As measured, U3Si (I4/mcm) has a formation enthalpy of -22 kcal/mol, or -0.239 eV/atom (298 K). U3Si (space group I4/mcm) was studied in vdW-DF2, where its formation energy equals -0.22 eV per atom. Within r2SCANh, LiNiPO4 (space group Pnma) is found to have a formation energy of -2.29 eV per atom. Experiment gives KBO2 (R-3c) a formation enthalpy of -981.6 kJ/mol, or -2.543 eV/atom (298.15 K). Within HSEsol, KBO2 (space group R-3c) is found to have a formation energy of -2.41 eV per atom. Measurements on Zn2Te3O8 (C2/c) find a formation enthalpy of -1722 kJ/mol (powder, 298.15 K, acid-solution calorimetry in 5 N HCl). Within revPBE+D3, zincospiroffite (Zn2Te3O8) is found to have a formation energy of -1.09 eV per atom. Hg3Se2Br2 (space group C2/m, #12) was studied in DFT (PBEsol), where its formation energy equals -0.35 eV per atom. LaIr3 (space group R-3m, #166) was studied in SCAN, where its formation energy equals -0.62 eV per atom. In experiments on Cr2(SO4)3 (R-3), the formation enthalpy is -2950 kJ/mol (hexagonal, 298 K). Within revTPSS, Cr2(SO4)3 (space group R-3, #148) is found to have a formation energy of -1.48 eV per atom. In the lab, BeAlSiO4(OH) (P21/c) shows a formation enthalpy of -2.9169 eV/atom (euclase, 298 K). Within r2SCAN+D3, BeAlSiO4(OH) (space group P21/c, #14) is found to have a formation energy of -2.81 eV per atom. Measurements on HfB2 (P6/mmm) find a formation enthalpy of -80 kcal/mol (298 K). AlB2-type HfB2 (space group P6/mmm) was studied in r2SCAN-L, where its formation energy equals -0.98 eV per atom. In the lab, Zr5Sn3 (P63/mcm) shows a formation enthalpy of -569.6 kJ/mol (direct synthesis calorimetry). Zr5Sn3 (space group P63/mcm) was studied in B3LYP, where its formation energy equals -0.51 eV per atom. When TiBr4 (Pa-3) is measured, the formation enthalpy is -618 kJ/mol (298.15 K). TiBr4 (space group Pa-3, #205) was studied in BEEF-vdW, with its ensemble's spread, where its formation energy equals -1.27 eV per atom. When Pd3Si (Pnma) is measured, the formation enthalpy is -252.3 kJ/mol. Fe3C-type Pd3Si was studied in DFT (r2SCAN), where its formation energy equals -0.60 eV per atom. In the lab, TiH2 (Fm-3m) shows a formation enthalpy of -144 kJ/mol (cubic, 298 K). delta-TiH2 was studied in PET-OMat (a learned potential that was trained on PBE), at its own relaxed structure and not DFT's, where its formation energy equals -0.48 eV per atom. In the lab, ZrMo2 (Fd-3m) shows a formation enthalpy of -17.4 kJ/mol (powder, high-temperature direct synthesis calorimetry). C15 ZrMo2 (space group Fd-3m) was studied in DFT (r2SCAN), where its formation energy equals -0.13 eV per atom. YNiSi3 (space group Cmmm, #65) was studied in rVV10, where its formation energy equals -0.59 eV per atom. Measurements on MnO (Fm-3m) find a formation enthalpy of -385.2 kJ/mol (powder, tabulated thermochemical value). Within vdW-DF-cx, rock-salt MnO is found to have a formation energy of -1.35 eV per atom. vacancy-ordered layered perovskite Cs3Bi2Br9 was studied in r2SCANh, where its formation energy equals -1.44 eV per atom. Experiment gives HoN (Fm-3m) a formation enthalpy of -356 kJ/mol (rock salt). NaCl-type HoN was studied in DFT (PBEsol), where its formation energy equals -1.88 eV per atom. Experimentally, RhAl (Pm-3m) has a formation enthalpy of -212.7 kJ/mol (powder, direct synthesis calorimetry). B2 RhAl (space group Pm-3m, #221) was studied in DFT (PBE), where its formation energy equals -1.08 eV per atom. tetragonal CsAuI3 perovskite (space group I4/mmm) was studied in B3LYP, where its formation energy equals -0.85 eV per atom. As measured, Ti4O7 (P-1) has a formation enthalpy of -3404.5 kJ/mol (single crystal, 298.15 K, 3rd law equilibria). Within r2SCAN+D4, Ti4O7 (space group P-1, #2) is found to have a formation energy of -3.32 eV per atom. Within hybrid DFT (HSE06), Ba3Ta2Se9 (space group P21/c, #14) is found to have a formation energy of -1.45 eV per atom. In experiments on YPt3 (Pm-3m), the formation enthalpy is -0.9007 eV/atom (direct synthesis calorimetry). Within DFT (PBE), AuCu3-type YPt3 is found to have a formation energy of -0.99 eV per atom. In the lab, ZrCo (Pm-3m) shows a formation enthalpy of -71.6 kJ/mol (298 K, direct synthesis calorimetry). Within r2SCANh, B2 ZrCo (space group Pm-3m, #221) is found to have a formation energy of -0.39 eV per atom.